Calculated properties

When LaLuMg2 (Fm-3m) is calculated with DFT (r2SCAN), the shear modulus is 24.7 GPa and the Young's modulus is 61.2 GPa. We ran r²SCAN+rVV10 on AlSnAsO4 (Pnma) and found that its volume is 13 Å³ per atom. We ran r²SCAN+rVV10 on Nb2Te5 (P21/m) and found that its density is 7.15 g/cm³, its energy above competing phases is 39 meV/atom, its cohesive energy is 4.17 eV/atom and its states at Fermi level is 0.45 per eV per atom. When SrTa2H7 (I41md) is calculated with DFT (r2SCAN), the bulk modulus is 105 GPa. When Al5N4 (P3m1) is calculated with DFT (r2SCAN), the formation energy is -1.3 eV per atom. When PdGaS3 (Pnnm) is calculated with r²SCAN+rVV10, the magnetic moment is 0.0 μB per atom. We ran r²SCAN+U+rVV10 on KFeH4P4O14 (P-1) and found that its largest atomic moment is 4.09 μB, its magnetisation is 0.00 T and its lead of parallel spins over the best other order is -2 meV per magnetic atom. We ran DFT (r2SCAN) on a (213)-oriented TiFeAl2 surface (I4/mmm) (remark: perhaps lowered by a distortion) and found that its surface energy is 1.7 J/m². When FeAlO3 (C2/m) is calculated with r²SCAN+U, the volume is 10 Å³ per atom. Experiment gives FeAlO3 (Pna21) a volume of 9.85 Å³/atom (298 K, diffraction). We ran DFT (r2SCAN) on MgOs2O6 (Pbcn) and found that its formation energy is -1.5 eV per atom. When a (102)-oriented MnFe2Pd surface (Immm) is calculated with DFT (r2SCAN), the surface energy is 2.0 J/m². We ran DFT (r2SCAN) on ZnSiO2 (R-3m) and found that its magnetic moment is 0.0 μB per atom.